Computed values

Within DFT (r2SCAN), B2 NaF is found to have an average volume per atom of 10.9 Å3/atom. Measurements on NaF (Fm-3m) find a volume of 12.49 Å³/atom (341 K, diffraction).
Within DFT (r2SCAN), Zr3Ti2AlSi2N in No. 63 is found to have an average volume per atom of 16.0 Å3/atom.
Mg3GeTe in No. 160 was studied in r2SCAN+rVV10, where its average volume per atom equals 26.6 Å3/atom.
TaNbN2 in Pm was studied in DFT (r2SCAN), where its average volume per atom equals 11.4 Å3/atom.
Within DFT (r2SCAN), BaSr2HgHf2Zr2O12 in C2 is found to have an average volume per atom of 13.8 Å3/atom.
Within r2SCAN+rVV10, NbO2Br in No. 62 is found to have an average volume per atom of 17.3 Å3/atom.
Within DFT (r2SCAN), CoPd3 in Pm-3m is found to have an average volume per atom of 14.2 Å3/atom.
Within r2SCAN+rVV10, Ba3PbS4 in Pm-3m is found to have an average volume per atom of 31.1 Å3/atom.